TaW$_2$Mo$_3$N$_6$ (space group P3m1) (+1.5% biaxial strain in the (11-20) plane) was studied in PET-OMAD-S (machine-learned potential), where its V/N equals 12 Å³ per atom.
ordered LiTa$_{0.5}$Nb$_{0.5}$O$_3$ (space group R$\bar{3}$) was studied in DFT (LDA), where its V/N equals 10 Å³ per atom.
ordered Sn$_{0.2}$Ge$_{0.8}$Se$_{0.2}$Te$_{0.8}$ (space group Cm) (+2% biaxial strain in the (010) plane) was studied in DFT (r2SCAN), where its V/N equals 29 Å³ per atom.
Within PET-OMat-S (machine-learned potential), Mo$_2$IrCo (space group P3m1) (+1% biaxial strain in the (0001) plane) is found to have a V/N of 15 Å³ per atom.
ordered Cd$_{0.5}$Zn$_{0.5}$S (space group P3m1) (+3% biaxial strain in the (0001) plane) was studied in PET-MAD-S 1.6 (machine-learned potential), where its V/N equals 23 Å³ per atom.
Al$_3$PN$_4$ (space group P3m1) was studied in PET-MAD-S 1.6 (machine-learned potential), where its V/N equals 11 Å³ per atom.
Experimentally, unstrained Si (Fd-3m) has a volume of 20.02 Å³/atom (298 K, diffraction). lonsdaleite elemental silicon (+2.4% uniaxial strain along [0001]) was studied in modified Tersoff (force field), where its V/N equals 20 Å³ per atom.
W3MoFe8 (space group P3m1) (-2% biaxial strain in the (10-10) plane) was studied in SevenNet-0 (machine-learned potential), where its V/N equals 12 Å³ per atom.
Within PBE+D4, AlBP$_2$ (space group Amm2) is found to have a V/N of 18 Å³ per atom.
Within r²SCAN+D3(BJ), SnSi$_2$ (space group P6/mmm) is found to have a V/N of 20 Å³ per atom.
In the lab, unstrained ReO3 (Pm-3m) shows a volume of 13.02 Å³/atom (diffraction). Within MACE-MPA-0 (machine-learned potential), cubic rhenium(VI) oxide (space group Pm$\bar{3}$m) (+1% uniaxial strain along [001]) is found to have a V/N of 14 Å³ per atom.
Within PET-OMat-S+D3(BJ) (machine-learned potential), WSTe (space group P$\bar{6}$m2) is found to have a V/N of 21 Å³ per atom.